Crystal, Space group, System, Method, Remark, Result, experiment
orthorhombic Co2Sc7Se2(010), Imm2, 6.9 Å slab, DFT-LDA, -, density of states within about 0.2 eV of the Fermi energy 1.258 states/eV per atom, -
LuSb5TeO12, P1, -, MACE-MPA-0+D3(BJ) (machine-learned potential), -, volume per atom 14.7 Å³ per atom, -
Ni3Cu2Ga, Cmmm, "(100) surface, 3.7 Å film", r2SCAN meta-GGA, -, average nearest-neighbor distance 2.405 Å; distance between the top and bottom atomic planes of the slab 1.982 Å; minimum atomic pair distance r_min 2.398 Å, -
tetragonal manganese disilicide(001), I4/mmm, 7.3 Å slab, HISS, -, calculated bandgap 0.00 eV, -
monoclinic indium monoselenide, C2/m, -, r2SCAN+D3(BJ), -, bulk modulus B_0 27 GPa, bulk modulus 44 GPa (equation-of-state fit)
Ga2CuAsTe2, -, "(100) thin film, roughly 10 angstroms thick, using the ordered phase's crystallographic axes", HSE06 hybrid DFT, -, calculated direct band gap 0.410 eV, -
hexagonal Ga4MgSr, P6/mmm, -, mBEEF, -, density of states within about 0.2 eV of the Fermi energy 0.429 states/eV per atom, -
monoclinic Cu3PSSe3, Cm, "chlorine substitutional on selenium (site 1 of 2), 1 out of 12", r2SCAN meta-GGA, -, substitution energy E_sub -0.31 eV, -
tetragonal Al3ZrHf12, P4/mmm, -, r2SCAN meta-GGA, -, density of states within about 0.4 eV of the Fermi energy 0.938 states/eV per atom, -
cubic AuTi3C, Pm-3m, "boron substitutional on carbon, 1 out of 8", MACE-MPA-0 (machine-learned potential), -, substitution energy E_sub 1.38 eV, -
monoclinic AgNCO, P2_1/m, "phosphorus substitutional on oxygen, 1 out of 8", r2SCAN+D4, -, M_tot per cell 1 μ_B; largest atomic spin magnetic moment 0.112 μ_B, -
rhombohedral Al9CaSr4, R-3m, "neutral calcium self-interstitial, 28-atom simulation cell", HSE06 hybrid DFT, -, density of states within about 0.4 eV of the Fermi energy 0.354 states/eV per atom, -
monoclinic Ga2Cu2STe3, C2, "mercury substitutional on copper, 1 out of 8", DFT (PBEsol), doubtful, substitution energy E_sub 0.99 eV, -
scheelite calcium tungstate, -, "manganese substitutional on calcium, 1 out of 8", DFT (PBEsol), -, calculated widest DOS gap near the Fermi level E_F 2.928 eV; calculated energy gap between occupied and unoccupied states 2.928 eV, -
PtB, I4/mmm, "(100) surface, 3.8 Å film", HSE06 hybrid DFT, doubtful, density of states within about 0.2 eV of the Fermi energy 0.328 states/eV per atom, -
hexagonal InZr4C2Se, P-6m2, "hafnium substitutional on zirconium (site 2 of 2), 1 out of 16", TM, -, density of states within about 0.4 eV of the Fermi energy 0.252 states/eV per atom, -
A15 CoV3, -, "manganese substitutional on vanadium, 1 out of 24", r2SCAN+rVV10, doubtful, substitution energy E_sub 0.23 eV, -
tetragonal AuK5I4, I4/mmm, -, SevenNet-l3i5+D3(BJ) (machine-learned potential), -, elastic constant C44 1.13 GPa; Poisson's ratio (Hill) 0.365; longitudinal wave velocity of the polycrystalline aggregate 2.260 km/s; transverse sound velocity v_t of the polycrystalline aggregate 1.042 km/s; Θ_D (elastic) 100.7 K, -
orthorhombic Zn3Tb(001), Pnma, 4.9 Å slab, DFT (PBEsol), -, density of states within about 0.2 eV of the Fermi energy 2.577 states/eV per atom; spin polarization near E_F -64.83 %; largest atomic spin magnetic moment 5.753 μ_B, -
ScZrTiAl, P4/nmm, "(100) surface, 10.4 Å film", HSE06 hybrid DFT, -, density of states within about 0.2 eV of the Fermi energy 0.816 states/eV per atom, -
monoclinic Au3Rb2CsAs2, C2/m, -, r2SCAN0, -, median ħω of optical transitions 4.793 eV, -
Ga2TeS, -, "neutral sulfur vacancy in a sheet, 32-atom simulation cell", DFT (PBEsol), -, ionization energy 5.33 eV, -
rhombohedral Al2Ga3P4Sb, R3m, -, DFT (PBEsol), -, elastic constant C44 37.07 GPa; Poisson's ratio (Hill) 0.270; Vickers hardness (empirical model) 6.089 GPa; longitudinal wave velocity of the polycrystalline aggregate 5.746 km/s; transverse sound velocity v_t of the polycrystalline aggregate 3.225 km/s; Θ_D (elastic) 382.6 K, -
rhombohedral InKSbH(11-20), R3m, 11.3 Å slab, HISS, -, calculated direct band gap 2.019 eV, -
rhombohedral NiCa4, R-3m, "cobalt substitutional on nickel, 1 out of 7", r2SCAN+rVV10, -, substitution energy E_sub 1.23 eV, -
orthorhombic Cu2GeSTe2(100), Imm2, 6.2 Å slab, r2SCAN meta-GGA, -, electron work function 4.94 eV, -
monoclinic Sn3Zr2S3Se7, Cm, "ultrathin sheet, number of layers: 1", rVV10, -, ΔE_f -0.64 eV atom⁻¹, -
trigonal Fe2Te, P-3m1, "ultrathin sheet, layer count 2", HSE06+D3(BJ), -, density of states within about 0.2 eV of the Fermi energy 0.326 states/eV per atom; spin polarization near E_F -40.95 %; largest atomic spin magnetic moment 3.045 μ_B, -
tetragonal CdK2GeSe4, I-42m, -, MACE-MPA-0 (machine-learned potential), -, ΔE_f -0.80 eV atom⁻¹, -
cubic GaZnPdRh(110), F-43m, 8.5 Å slab, vdW-DF3-opt1, doubtful: it includes the strain energy of another functional's geometry, γ_surf 1.51 J m⁻², -
hexagonal MoMgN2(11-20), P6_3/mmc, 7.2 Å slab, DFT-LDA, doubtful: it includes the strain energy of another functional's geometry, γ_surf 3.61 J m⁻², -
tetragonal Au2CaBa, P4/mmm, "strontium substitutional on barium, 1 out of 8", DFT (PBEsol), -, density of states within about 0.4 eV of the Fermi energy 0.631 states/eV per atom, -